r²SCAN+U predicts that monoclinic BaVSi$_3$O$_9$ (Cc) (remark: the magnetic order is undecided) has a total magnetic moment per atom of 0.07 μ_B/atom. DFT-r2SCAN predicts that ScHf4N (C2/c) has a total magnetic moment per atom of 0.00 μ_B/atom. DFT-r2SCAN gives YFe3 (R-3m) a total magnetic moment per atom of 1.62 μ_B/atom. When YFe3 (R-3m) is measured, the saturation moment per atom is 1.31 μB. DFT-PBEsol gives ScAl2Ge2 (P-3m1) a total magnetic moment per atom of 0.00 μ_B/atom.